Calculated properties

Formula; Symmetry; System; Method; Calculated band gap [eV]; experimental value
sulvanite Cu3NbTe4; No. 215; -; HSEsol; 1.6; -
TlHgCl2; I4/mmm; -; DFT-HSE06; 2.6; -
B9O13Cl; No. 4; -; r²SCAN+rVV10; 6.8; -
NaCl-type rubidium bromide; -; start: r²SCAN; GW (G0W0@r²SCAN); 7.4; band gap = 7.2 eV (NaCl structure)
cubic Ba2BiTaO6; -; -; DFT-HSE06; 3.7; Ba2BiTaO6 (R-3): band gap = 3.2 eV (film, 40 nm, optical absorption)
PtBe12; No. 139; -; DFT-PBE; 0.0; -
nepheline (NaAlSiO4); -; -; DD-r²SCANH; 8.9; -
SrLa2O4; I-42d; -; DFT-r2SCAN; 4.2; -
vacancy-ordered double perovskite Rb2TeCl6; Fm-3m; -; DFT-PBE; 2.7; optical gap = 2.38 eV (300 K, diffuse reflectance)
PHF2; Pnma; -; r²SCAN+D4; 3.8; -
chalcopyrite LiInTe2; I-42d; -; DFT-HSE06; 2.3; band gap = 1.46 eV (chalcopyrite)
K3AgTe5; No. 10; -; DFT-HSE06; 0.0; -
LiAuF2; R-3m; -; DD-r²SCANH with spin-orbit coupling; 2.5; -
Mo6Co16Si7; No. 225; -; DFT-r2SCAN; 0.0; -
BeCrO4 (beryllium chromate); No. 82; -; DFT-r2SCAN; 2.9; -
YSc4Si3; No. 1; -; DFT-PBE; 0.0; -
KLuP2S6; No. 43; -; DD-RSH-CAM with spin-orbit coupling; 5.4; -
In2WO4; No. 122; -; DFT-PBE; 1.6; -
KNiCl3 (potassium nickel trichloride); No. 194; -; DFT-HSE06; 4.4; -
IrSeBr; No. 164; -; DFT-r2SCAN; 1.3; -
CsPTeO6; No. 149; -; DFT-HSE06; 5.1; -
K2CuMoF6; No. 164; -; r²SCANh; 2.8; -
CsCa2Br5; No. 140; -; r²SCAN+rVV10; 4.6; -
SrGa2S4 (strontium thiogallate); No. 66; -; DFT-HSE06; 3.9; SrGa2S4 (orthorhombic, Fddd): band gap = 4.4 eV
CaMgBeN2; No. 14; -; DFT-r2SCAN; 2.8; -
TlScSnS3; No. 156; -; DFT-r2SCAN; 0.2; -
Cs2PtIrO6; No. 164; -; DFT-r2SCAN; 0.7; -
BaS2O7 (barium pyrosulfate); No. 11; -; DFT-PBE; 5.2; -
Li2Mn3CuP3; No. 129; -; DFT-r2SCAN; 0.4; -
Bi2Se3 (bismuth(III) selenide); No. 11; -; HSE06+D3; 0.8; Bi2Se3 (tetradymite, R-3m): band gap = 0.27 eV (298 K)
Cs2CeO3; Cmc21; -; DFT-HSE06; 4.0; -
MgSi(OH)6; No. 1; -; DFT-r2SCAN; 6.1; -